Calculated properties

When a neutral K vacancy (V_{K}) in potassium astatide (Fm-3m) (32-atom cell) is calculated with DFT-PBEsol, the computed largest gap near E_F is 2.968 eV and the computed energy separation between the highest filled and lowest empty states is 0.000 eV.
We ran DD-RSH-CAM on Al4 In3 N8 Sc1 (P3m1) and found that its computed largest gap near E_F is 2.229 eV and its computed energy separation between the highest filled and lowest empty states is 2.229 eV.
We ran TM on a neutral F vacancy (V_{F}) (5-fold site) in Cs2 F5 Mo1 (P4/mmm) (32-atom cell) and found that its computed largest gap near E_F is 1.425 eV and its computed energy separation between the highest filled and lowest empty states is 1.425 eV.
When a neutral Te-on-S antisite (Te_{S}) (site 2 of 4) in Pb6 S4 Se1 Te1 (Cm) (36-atom cell) is calculated with r2SCAN+rVV10, the computed largest gap near E_F is 1.048 eV and the computed energy separation between the highest filled and lowest empty states is 1.048 eV.
When Fe at the Zn position (Fe_{Zn}) (site 2 of 4) in Cd1 O3 Zn2 (Pm) (1 in 8) is calculated with RS-DDH (remark: doubtful: the moment doesn't fit the electron count, so bands are partly filled on this k-mesh), the computed largest gap near E_F is 1.026 eV, the computed energy separation between the highest filled and lowest empty states is 0.000 eV, the total spin moment per cell is 4.25 μB and the largest local spin magnetic moment μ_spin is 3.577 μB.
When I at the Br position (I_{Br}) in lithium bromide (F-43m) (1 in 27) is calculated with GW (G0W0@r2SCAN), the computed largest gap near E_F is 7.254 eV and the computed energy separation between the highest filled and lowest empty states is 7.254 eV. Measurements on undoped LiBr (Fm-3m) find a band gap of 7.6 eV.
We ran DFT-HSE06 on Ta at the Li position (Ta_{Li}) in ilmenite-type LN (1 in 8) and found that its computed largest gap near E_F is 3.188 eV and its computed energy separation between the highest filled and lowest empty states is 1.400 eV. When undoped LiNbO3 (R3c) is measured, the optical gap is 3.81 eV (optical absorption).
When Ge at the As position (Ge_{As}) (site 1 of 3) in As4 B1 Ga7 Sb4 (Amm2) (12.5% Ge) is calculated with DFT-HSE06, the computed largest gap near E_F is 0.572 eV and the computed energy separation between the highest filled and lowest empty states is 0.000 eV.
When N at the O position (N_{O}) (site 2 of 3) in Bi3 Ga1 O6 (P2_1/c) (1 in 24) is calculated with DFT-PBEsol, the computed largest gap near E_F is 1.449 eV and the computed energy separation between the highest filled and lowest empty states is 0.311 eV.
When K2PdF3Cl (Amm2) is calculated with r2SCAN+rVV10, the computed largest gap near E_F is 2.177 eV and the computed energy separation between the highest filled and lowest empty states is 1.678 eV.
We ran DFT-HSE06 on a neutral Ba vacancy (V_{Ba}) in Au1 Ba1 Sc1 Se3 (P2_1/m) (24-atom cell) and found that its computed largest gap near E_F is 0.241 eV and its computed energy separation between the highest filled and lowest empty states is 0.000 eV.
When zircon gadolinium vanadate is calculated with r2SCAN0, the computed largest gap near E_F is 5.464 eV, the computed energy separation between the highest filled and lowest empty states is 5.464 eV and the largest local spin magnetic moment μ_spin is 6.807 μB.
When In substituting for Hg in K2HgSiTe4 (I-42m) (1 in 4) is calculated with rev-vdW-DF2, the computed largest gap near E_F is 0.671 eV and the computed energy separation between the highest filled and lowest empty states is 0.000 eV.
When P substituting for O (next to 3 Nb) in R-Nb2O5 (C2/m) (1 in 30) is calculated with DFT-HSE06, the computed largest gap near E_F is 2.192 eV, the computed energy separation between the highest filled and lowest empty states is 2.192 eV, the total spin moment per cell is 1 μB and the largest local spin magnetic moment μ_spin is 0.519 μB. In experiments on Nb2O5 (phase not stated), the band gap is 3.4 eV (n-type).
We ran DFT-HSE06 on BaMg2S3 (Immm) and found that its computed largest gap near E_F is 2.925 eV and its computed energy separation between the highest filled and lowest empty states is 2.925 eV.
We ran r2SCAN50 on Hg at the Cd position (Hg_{Cd}) in cadmium tin phosphide chalcopyrite (1 in 8) and found that its computed largest gap near E_F is 3.378 eV and its computed energy separation between the highest filled and lowest empty states is 3.378 eV. In experiments on undoped CdSnP2 (chalcopyrite, I-42d), the band gap is 1.17 eV (298 K, direct).